SrBiO2I (Cmcm), -1.5% uniaxial strain along [100] by r2SCAN meta-GGA => me* 0.54 m_e
BeCd2HgSe4 (No. 6) by revPBE => theoretical bandgap 0.57 eV
LiBiO2 (No. 194) by SevenNet-l3i5 (machine-learned potential) => GH 16.09 GPa, Hill-averaged Young's modulus 45.33 GPa, elastic tensor component C11 119.4 GPa, elastic tensor component C12 55.11 GPa, elastic tensor component C13 55.39 GPa, elastic tensor component C33 186.5 GPa
GaAlTe3 (No. 12) by DFT (PBEsol) (remark: doubtful) => average DOS within approximately ±0.2 eV of the Fermi level 0.137 states/eV per atom
CsCl-type CsAu (No. 221) by PET-OMAD-S (machine-learned potential) => mean atomic volume 36.0 Å³/atom; vs lab value: volume 38.71 Å³/atom (diffraction)
WReS4 (No. 11) by r2SCAN meta-GGA => theoretical bandgap 0.00 eV
ordered Si0.5Ge0.5 (No. 194) by DFT (PBE) => density 4.572 g/cm³, mean nearest-neighbour (NN) spacing 2.636 Å, cell parameter a 3.781 Å, unit cell dimension c 5.909 Å, mean distance d_avg of the 6 nearest atoms from the Si site 2.636 Å
Y3Sc3AlN7 (No. 160) by SCAN => me* 0.27 m_e